## CePtGa2 (space group Cmcm)
PET-OMat-S (machine-learned potential) results
remark: without LO-TO splitting
highest zone-center phonon: 213 cm⁻¹

## Kr (space group P6₃/mmc, #194), external pressure of 4 GPa
HSE06+D3 results
lattice constant a: 3.619 Å
lattice constant c: 5.908 Å
density: 4.153 g/cm³
mean distance to the nearest neighbour: 3.618 Å
shortest distance from Kr to its first shell of neighbours: 3.618 Å
longest distance from Kr to its first shell of neighbours: 3.619 Å
experiment: Kr (P63/mmc): a = 4 Å (film, 26 K); Kr (solid, Fm-3m) at ambient pressure: density = 2.8 g/cm³

## Sc₄IrCoNi₂ (space group R-3m, #166)
DFT (PBEsol) results
lattice constant a: 4.425 Å
lattice constant c: 21.66 Å
density: 7.436 g/cm³
mean distance to the nearest neighbour: 2.676 Å

## TiVMoGa₄ (space group I-4m2, #119)
PET-OMAD-S (machine-learned potential) results
lowest optical phonon at the zone centre (negative if imaginary): 89.89 cm⁻¹

## Ba₄As₂S (space group Fd-3m, #227)
r2SCAN meta-GGA results
bulk modulus: 28 GPa

## C₁₈H₄Br₄N₄S₄ (space group P-1, #2)
rVV10 results
shear modulus (Hill average): 8.24 GPa
Young's modulus (Hill average): 21.57 GPa
Poisson's ratio (Hill average): 0.308

## ZrPtS4 (space group P2/c)
MACE-MPA-0+D3(BJ) (machine-learned potential) results
volume: 21 Å³ per atom

## Gd2CN2O2 (space group P-3m1)
HSE06 hybrid DFT results
calculated band gap: 5.0 eV

## ZnSnO₃ (space group Amm2, #38)
evGW@r2SCAN results
calculated band gap: 3.1 eV
experiment: ZnSnO3 (phase not stated): band gap = 3.5 eV (1e+20 carriers per cm³)

## V11Mo (space group Immm), -0.75% uniaxial strain along [010]
HSE06 hybrid DFT results
calculated band gap: 0.0 eV

## HoPo (space group I4/mmm, #139), biaxially strained by +3% in the (001) plane
DFT (PBEsol) results
magnetic moment: 0.0 μB per atom

## Ge-III, biaxially strained by -1.5% in the (100) plane
HSE06 hybrid DFT results
lattice constant c: 6.957 Å
density: 5.984 g/cm³
mean distance to the nearest neighbour: 2.460 Å
shortest distance from Ge to its first shell of neighbours: 2.458 Å
longest distance from Ge to its first shell of neighbours: 2.497 Å
strain normal to the (100) plane: 0.410 %
experiment: Ge (γ, tP12, P43212): density = 5.88 g/cm³ (metastable, decompressed from high pressure); unstrained Ge (st12, P43212): a = 5.93, c = 6.98 Å

## Mn₂Co₃Si (space group P6₃/mmc, #194)
optB86b-vdW results
remark: doubtful: it includes the strain energy of another functional's geometry
formation energy: -0.1 eV per atom

## Ag₃POTe₃ (space group Cm, #8)
MACE-MPA-0 (machine-learned potential) results
volume: 28 Å³ per atom

## C6H8N2O2 (space group P21/c)
HSE06+D3 results
lattice constant a: 4.126 Å
lattice constant b: 8.887 Å
lattice constant c: 8.702 Å
density: 1.496 g/cm³
mean distance to the nearest neighbour: 1.162 Å
β of the conventional cell: 102.9 °
experiment: a = 3.997, b = 8.918, c = 8.925 Å (single crystal, 173 K, single-crystal X-ray diffraction, on the paper's own axes)

## TiTaNiGe₅ (space group P4/mmm, #123)
HSE12 results
calculated band gap: 0.0 eV

## RuNi₄Al₅ (space group P4/mmm, #123)
DFT (PBEsol) results
formation energy: -0.7 eV per atom

## YCr2AlO6 (space group R3), R3 order with 12% unlike pairs
TM results
remark: not the ground state
magnetic moment: 0.6 μB per atom

## Co₃Ag₄Cu₅ (space group P3m1, #156)
r2SCAN+rVV10 results
magnetic moment: 0.5 μB per atom

## FeSn2 (space group Fddd), no spin
HSE06 hybrid DFT results
density of states within about 0.4 eV of the Fermi level: 0.517 states/eV per atom
energy relative to the ferromagnetic start: 1583 meV per Fe atom

## BaSrGa2 (space group C2)
AM05 results
density of states within about 0.4 eV of the Fermi level: 0.760 states/eV per atom

## Ba₄ZnAg₂Al (space group Cm, #8)
MACE-MPA-0 (machine-learned potential) results
remark: doubtful: it relaxed to a cell whose proportions differ from the given one's by over 8%
transverse speed of sound in a polycrystal: 1.285 km/s
elastic Debye temperature: 128.8 K

## SnGeTe₃ (space group P-31m, #162), (0001) in-plane biaxial strain of -3%, no out-of-plane cell relaxation
optB88-vdW results
density of states within about 0.2 eV of the Fermi level: 0.371 states/eV per atom
energy relative to the unstrained cell: 15.39 meV/atom
mean in-plane stress, positive in tension: -2.672 GPa

## CuNCO (space group P2₁/m, #11), biaxially strained by +0.75% in the (001) plane
rev-vdW-DF2 results
remark: doubtful: it relaxed to a cell whose proportions differ from the given one's by over 8%
volume: 14 Å³ per atom

## MgPt₂Ni (space group P4/mmm, #123), spin-unpolarized
HSE06 hybrid DFT results
remark: doubtful: it includes the strain energy of another functional's geometry
energy relative to the ferromagnetic start: 594.6 meV per Ni atom

## ordered Hg₀.₅Zn₀.₅S₀.₇₅Se₀.₂₅ (space group R3m, #160)
HSE06 hybrid DFT results
density: 6.183 g/cm³
mean distance to the nearest neighbour: 2.453 Å
lattice constant a: 4.055 Å
lattice constant c: 40.01 Å
mean distance from the Hg site to its 4 nearest neighbours: 2.540 Å

## NiAg5 (space group Cmmm)
r2SCAN meta-GGA results
density of states within about 0.2 eV of the Fermi level: 0.343 states/eV per atom

## Ag₆Si (space group P4/mmm, #123)
r2SCAN meta-GGA results
remark: without LO-TO splitting
highest zone-center phonon: 271 cm⁻¹

## TiW₃S₇Te (space group P3m1, #156)
DFT-LDA results
density of states within about 0.4 eV of the Fermi level: 0.167 states/eV per atom

## MnAu₃Mg (space group P2₁/m, #11)
HSE06 hybrid DFT results
volume: 17 Å³ per atom

## ordered Ga₁.₅Al₀.₅NAs (space group Pm, #6), lattice parameters set to Ga₃AlN₂P₂ values
DFT-LDA results
density of states within about 0.2 eV of the Fermi level: 0.042 states/eV per atom

## Bi₂Se₃ (space group P-42₁c, #114)
r2SCAN meta-GGA results
volume: 34 Å³ per atom
experiment: Bi2Se3 (R-3m): volume = 28.38 Å³/atom (diffraction)